DFT results

Within MACE-MPA-0 (machine-learned potential), PbCaCu₂Se₄ in P4/mmm (remark: without LO-TO splitting) is found to have a highest optical phonon frequency at Γ of 200 1/cm.

ordered Sn₀.₂₅Ge₀.₇₅Te in C2/m was studied in PET-MAD-S 1.6 (machine-learned potential), where its atomic volume equals 28.1 A^3/atom.

CdCo6Ge6 in P6/mmm was studied in MACE-MPA-0 (machine-learned potential) (remark: without LO-TO splitting), where its highest optical phonon frequency at Γ equals 311 1/cm.

Within optB88-vdW, ordered Cd₀.₄Zn₀.₆O in Immm (at 4 GPa) (remark: doubtful) is found to have a density of states within about 0.2 eV of the Fermi energy of 0.045 states/eV per atom.

W3MoSi8 in C2/m (-1.5% uniaxial strain along [010]) was studied in MACE-MPA-0 (machine-learned potential), where its strain energy equals 4.194 meV/atom and its tension-positive uniaxial stress equals -6.603 GPa.

Within r2SCAN, Ga₂AlN₃ in Immm is found to have a hole eff. mass (directional harmonic avg.) of 0.586 m_e.

Within vdW-DF-cx, RbCuVN₂ in P4̄m2 is found to have a net spin moment of 0.18 μB/atom.

Ba₂SrHf₃O₉ in P3̄m1 was studied in TASK, where its calculated band gap equals 4.96 eV.

MgSn₅O₆ in P4mm (-0.8% biaxial strain in the (001) plane) was studied in PBE+D3(BJ), where its conduction-band effective mass equals 0.35 m_e.

CdSnSeTe in P3m1 was studied in PBEsol, where its atomic volume equals 32.5 A^3/atom.

Pb₂SnSe₃ in P3̄m1 (at 2 GPa) was studied in PBE (remark: without LO-TO splitting), where its highest optical phonon frequency at Γ equals 155 1/cm.

Within AM05, AlCu in Pm3̄m is found to have a density of states within about 0.2 eV of the Fermi energy of 0.315 states/eV per atom.

Within PET-OMAD-S (machine-learned potential), Cs2Ag2Br3Cl3 in Fmm2 (remark: without LO-TO splitting) is found to have a highest optical phonon frequency at Γ of 290 1/cm.

Within MACE-MPA-0 (machine-learned potential), In₂GaN₃ in P3m1 is found to have a G_VRH of 59.45 GPa, a polycrystalline Young's modulus (Hill) of 153.4 GPa, a stiffness matrix element C11 of 198.6 GPa, a stiffness matrix element C12 of 82.00 GPa, a stiffness matrix element C13 of 73.37 GPa and a stiffness matrix element C33 of 243.0 GPa.

Within PBE, Co3Ni2Si10 in Immm (+2.4% uniaxial strain along [100]) is found to have a lattice constant a of 3.885 Å, a unit-cell parameter b of 5.311 Å, a unit-cell edge length c of 19.03 Å, a calculated density of 4.862 g cm⁻³, an average nearest-neighbour interatomic distance of 2.305 Å and a minimum first-shell distance around Ni of 2.341 Å.

RuIrCo₂ in P4/mmm was studied in PET-OMat-S (machine-learned potential), where its atomic volume equals 12.4 A^3/atom.

Within PBEsol, ordered Zn₀.₅Hg₀.₅Te in P4̄m2 (+0.5% biaxial strain in the (001) plane) is found to have a lattice constant a of 4.465 Å, a unit-cell edge length c of 6.280 Å, a calculated density of 6.912 g cm⁻³, an average nearest-neighbour interatomic distance of 2.692 Å, a minimum first-shell distance around Zn of 2.653 Å and a distance from Zn to its farthest first-shell neighbor of 2.653 Å.

Within GFN1-xTB (tight binding), 4H-Ge in P6₃/mmc (+2.25% shear strain between [1-100] and [0001]) is found to have a min. optical phonon freq. at Γ (imag. as negative) of 41.12 1/cm.

A freestanding sheet of ordered Hg₀.₅Zn₀.₅Cl₂ was studied in PBE, where its ionization potential (IP) equals 7.51 eV.

PbSrZrSnO₆ in F4̄3m was studied in SevenNet-0 (machine-learned potential), where its heat of formation equals -2.34 eV per atom.

When unstrained Sr2InTaO6 (P21/c) is measured, the band gap is 3.84 eV (powder, diffuse reflectance). Within PBEsol, Sr₂InTaO₆ in I4/m (on the lattice of Sr2GaTaO6) is found to have a calculated minimum vertical band gap of 4.755 eV.

Within MACE-MPA-0 (machine-learned potential), InGaScSb₃ in I4mm is found to have a min. optical phonon freq. at Γ (imag. as negative) of 29.20 1/cm.

ZrCoBi in F-43m (-1.5% uniaxial strain along [001]) was studied in MACE-MPA-0 (machine-learned potential) (remark: without LO-TO splitting), where its highest optical phonon frequency at Γ equals 228 1/cm.

Experimentally, Sr2TiO4 (I4/mmm) has a volume of 13.58 Å³/atom (diffraction). Within rigid-ion Morse (force field), Ruddlesden-Popper Sr2TiO4 in I4/mmm is found to have an atomic volume of 13.8 A^3/atom.

Within PBE, MoFeB₈ in C2/m is found to have a lattice constant a of 7.359 Å, a unit-cell parameter b of 3.006 Å, a unit-cell edge length c of 7.281 Å, a calculated density of 4.967 g cm⁻³, an average nearest-neighbour interatomic distance of 1.808 Å and a ∠(a, c) of the conventional cell of 98.44 °.

Within LDA, Na₄SnS₄ in P4̄2₁c is found to have a hole eff. mass (directional harmonic avg.) of 0.907 m_e.

W₂MoGe₃Si₃ in Cm (+0.75% biaxial strain in the (001) plane) was studied in SevenNet-l3i5 (machine-learned potential), where its strain energy equals 1.757 meV/atom and its average in-plane stress (σ_xx + σ_yy)/2 (tensile > 0) equals 2.547 GPa.

Within PBE, TaNbV in Imma (-2.25% biaxial strain in the (001) plane) is found to have an atomic volume of 16.6 A^3/atom.

Cr₃Te₂Se in P6̄m2 was studied in PBEsol, where its density of states within about 0.2 eV of the Fermi energy equals 0.456 states/eV per atom, its spin polarisation in the vicinity of the Fermi level equals 58.89 % and its largest atomic spin magnetic moment equals 3.801 μB.

NaCoF₄ in Cmmm was studied in PBEsol, where its atomic volume equals 12.8 A^3/atom.

Within r2SCAN, Rb₂MnNiF₈ in P2₁/c is found to have a largest atomic spin magnetic moment of 2.970 μB.

ordered Ge₀.₁₂₅Si₀.₈₇₅ in Cm was studied in PBEsol, where its calculated density equals 2.737 g cm⁻³, its average nearest-neighbour interatomic distance equals 2.356 Å, its lattice constant a equals 14.37 Å, its unit-cell parameter b equals 3.850 Å, its unit-cell edge length c equals 6.666 Å and its ∠(a, c) of the conventional cell equals 117.6 °.